Calculated properties

CdHg3SeTe3 (space group #38) by DFT-r2SCAN (remark: without LO-TO splitting) => highest zone-center phonon 155 cm-1
Ca4H6BrCl (space group #12), under biaxial strain of +0.75% in the (010) plane by DFT-r2SCAN (remark: without LO-TO splitting) => highest zone-center phonon 1151 cm-1
ScCu2GaO4 (space group P-3m1), +0.75% biaxial strain in the (0001) plane by DFT-r2SCAN (remark: without LO-TO splitting) => highest zone-center phonon 754 cm-1
kesterite Cu2ZnSiTe4 by DFT-PBEsol (remark: without LO-TO splitting) => highest zone-center phonon 330 cm-1
L12 Pt3Ag (space group Pm-3m), -1.6% uniaxial strain along [001] by PET-OMat-S (machine-learned potential) (remark: without LO-TO splitting) => highest zone-center phonon 190 cm-1
AlAsO4 (space group #65) by DFT-r2SCAN (remark: without LO-TO splitting) => highest zone-center phonon 863 cm-1
NaCl-type CdS, under biaxial strain of -1% in the (110) plane by MACE-MPA-0 (machine-learned potential) (remark: without LO-TO splitting) => highest zone-center phonon 144 cm-1 [observed: CdS (F-43m): highest zone-centre phonon 246 cm⁻¹ (film, 4.1 nm, 100 K, in situ resonant Raman)]
Hf2CSi (space group #194) by DFT-r2SCAN (remark: without LO-TO splitting) => highest zone-center phonon 579 cm-1
TlSiS3 (space group P-31m), +1.5% biaxial strain in the (0001) plane by r2SCAN+D3(BJ) (remark: without LO-TO splitting) => highest zone-center phonon 527 cm-1
Ta4WRe (space group #123) by DFT-r2SCAN (remark: without LO-TO splitting) => highest zone-center phonon 201 cm-1
Sr2CdO3 (space group Imm2), +1.6% biaxial strain in the (001) plane by DFT-PBEsol (remark: without LO-TO splitting) => highest zone-center phonon 460 cm-1
mohite (Cu2SnS3), at p = 9 GPa by DFT-r2SCAN (remark: without LO-TO splitting) => highest zone-center phonon 401 cm-1
Rb2Au2Se3S (space group #38) by PET-OMat-S (machine-learned potential) (remark: without LO-TO splitting) => highest zone-center phonon 298 cm-1
BeInAlSe4 (space group #82) by DFT-PBEsol (remark: without LO-TO splitting) => highest zone-center phonon 507 cm-1
Sn4CO (space group #10) by DFT-HSE06 (remark: without LO-TO splitting) => highest zone-center phonon 448 cm-1
CsInMo2O8 (space group P-3m1) by DFT-r2SCAN (remark: without LO-TO splitting) => highest zone-center phonon 985 cm-1
YNiSb (space group #194) by DFT-r2SCAN (remark: without LO-TO splitting) => highest zone-center phonon 245 cm-1
perovskite LaInO3 by DFT-PBEsol (remark: without LO-TO splitting) => highest zone-center phonon 589 cm-1
Ba2Mn2FeCoP4 (space group #21) by DFT-r2SCAN (remark: without LO-TO splitting) => highest zone-center phonon 431 cm-1
MgCuTeF (space group #129) by PET-MAD-S 1.6 (machine-learned potential) (remark: without LO-TO splitting) => highest zone-center phonon 316 cm-1
BaRuAs (space group P4/nmm), on the lattice of BaRuP by DFT-PBEsol (remark: without LO-TO splitting) => highest zone-center phonon 281 cm-1
VGaO3 (space group R-3) by DFT-HSE06 (remark: without LO-TO splitting) => highest zone-center phonon 710 cm-1
SnS2 (space group #166), under biaxial strain of +1.6% in the (0001) plane by rVV10 (remark: without LO-TO splitting) => highest zone-center phonon 319 cm-1 [observed: unstrained SnS2 (P-3m1): highest zone-centre phonon 339 cm⁻¹ (single crystal, room-temperature far-infrared reflectivity)]
ReIr3 (space group P63/mmc) by PET-OMat-S (machine-learned potential) (remark: without LO-TO splitting) => highest zone-center phonon 196 cm-1